| formula | space group | case | theory | remark | ω<sub>max</sub>(Γ) [cm-1] | expt. |
|---|---|---|---|---|---|---|
| 3R-MoSe2 | R3m | -3% biaxial strain in the (0001) plane | GFN1-xTB (tight binding) | doubtful: it relaxed to a cell whose proportions differ from the given one's by over 8%; without LO-TO splitting | 299 | MoSe2 (bilayer, P63/mmc): highest zone-centre phonon = 354 cm⁻¹ (few layers, 2 layers, 4 K, near-resonant Raman) |
| ordered W<sub>0.25</sub>Mo<sub>0.75</sub>Se<sub>2</sub> | P-6m2 | - | r²SCAN+D3(BJ) | without LO-TO splitting | 357 | - |
| corundum-type In<sub>2</sub>O<sub>3</sub> | - | - | PET-OMAD-S (machine-learned potential) | without LO-TO splitting | 584 | highest zone-centre phonon = 590.3 cm⁻¹ (powder, room-temperature Raman scattering) |
| β-ErH2 | Fm-3m | - | SevenNet-l3i5 (machine-learned potential) | without LO-TO splitting | 1199 | - |
| tetragonal SrHfO<sub>3</sub> | I4/mcm | [100] axis strained uniaxially by +2.25% | DFT (PBE) | without LO-TO splitting | 798 | - |
| Ga5AlAs6 | R3 | - | GFN1-xTB (tight binding) | without LO-TO splitting | 315 | - |
| ordered In<sub>0.5</sub>Ga<sub>0.5</sub>Se | R3m | +2% biaxial strain parallel to (0001) | PET-MAD-S 1.6+D3(BJ) (machine-learned potential) | without LO-TO splitting | 261 | - |
| TiS<sub>2</sub> | P-3m1 | -1.5% biaxial strain parallel to (0001) | GFN1-xTB (tight binding) | doubtful: it relaxed to a cell whose proportions differ from the given one's by over 8%; without LO-TO splitting | 317 | - |
| 1T-HfSe<sub>2</sub> | P-3m1 | [11-20] axis strained uniaxially by -1.6% | PBE+D3(BJ) | without LO-TO splitting | 222 | - |
| MnSnTe3 | R3 | - | MACE-MPA-0 (machine-learned potential) | doubtful: it relaxed to a cell whose proportions differ from the given one's by over 8%; without LO-TO splitting | 165 | - |
| LaSb<sub>2</sub>As<sub>3</sub> | P-6m2 | - | DFT-LDA | without LO-TO splitting | 184 | - |
| MnFe<sub>2</sub> | P-3m1 | -4.5% (0001) biaxial strain, out-of-plane dimension fixed | DFT-LDA | without LO-TO splitting | 336 | - |